MnAgCsCl6 (P312) was studied in HSE06, where its calculated band gap equals 0.53 eV.
C4H7N3O (P21/c) was studied in HSE06, where its calculated band gap equals 6.37 eV.
Within r2SCAN+rVV10, CoVSe2 (P-4m2) is found to have a calculated band gap of 0.00 eV.
Within HSE06, Y3SmTl4S8 (R-3m) (remark: 4f levels left out) is found to have a calculated band gap of 2.03 eV.
Cu4ZnAl (C2/m) was studied in r2SCAN, where its calculated band gap equals 0.00 eV.
Within HSE06, WN2 (Fd-3m) is found to have a calculated band gap of 1.40 eV.
Within HSE06, SrPdPt2O6 (Cmmm) is found to have a calculated band gap of 1.62 eV.
PtLa3O7 (Cmcm) was studied in HSE06, where its calculated band gap equals 0.55 eV.
Within HSE06, LiGe2O6As (C2/c) is found to have a calculated band gap of 4.67 eV.
ZnCuP2O7 (C2) was studied in HSE06, where its calculated band gap equals 3.96 eV.
Cu2FrCl3 (Cmcm) was studied in HSE06, where its calculated band gap equals 3.28 eV.
Within r2SCAN, Cd16Au7Na6 (Fm-3m) is found to have a calculated band gap of 0.00 eV.
FeZnGeO4 (P4122) was studied in HSE06, where its calculated band gap equals 1.90 eV.
Within HSE06, C2H8Co3O10S2 (P21/c) is found to have a calculated band gap of 4.45 eV.
ScCoAc2O6 (C2/m) was studied in r2SCAN+U, where its calculated band gap equals 3.12 eV.
Within r2SCAN, AuPt2LaSi (P4/nmm) is found to have a calculated band gap of 0.00 eV.
Tl4CaCdO8 (R3m) was studied in r2SCAN, where its calculated band gap equals 0.00 eV.
Within HSE06, InNa3F6 (R-3) is found to have a calculated band gap of 7.58 eV.
Within r2SCAN+U, UZn2KCl8 (R-3) is found to have a calculated band gap of 2.51 eV.
Within HSE06, ordered Na0.5Li0.5Cl (P4/mmm) is found to have a calculated band gap of 6.95 eV.
PtLi2O3 (C2/m) was studied in HSE06, where its calculated band gap equals 3.74 eV. As measured, it has a band gap of 2.3 eV (UV-visible reflectance).
MgMnO5P (Cc) was studied in HSE06, where its calculated band gap equals 2.99 eV.
Yb2TeO6 (P321) was studied in HSE06, where its calculated band gap equals 4.60 eV.
Within HSE06, Rb2PtH2 (I4/mmm) is found to have a calculated band gap of 2.83 eV.
Within HSE06, CrSn3(PO4)6 (R3) is found to have a calculated band gap of 1.64 eV.
Y4N2S3 (C2/c) was studied in HSE06, where its calculated band gap equals 2.57 eV.
FeMgO3 (Pnma) was studied in HSE06, where its calculated band gap equals 0.00 eV.
Within r2SCAN, Al5Au3Zr2 (Cmc21) is found to have a calculated band gap of 0.00 eV.
Within HSE06, ordered Ba0.75Ca0.25Se (P4/mmm) is found to have a calculated band gap of 2.71 eV.
Within HSE06, PtPd3As8 (R-3) is found to have a calculated band gap of 0.00 eV.
BiSr2BaLi3Sb2 (Amm2) was studied in HSE06, where its calculated band gap equals 1.36 eV.
Within HSE06, SrCo2(PO4)2·2H2O (C2/m) is found to have a calculated band gap of 4.62 eV.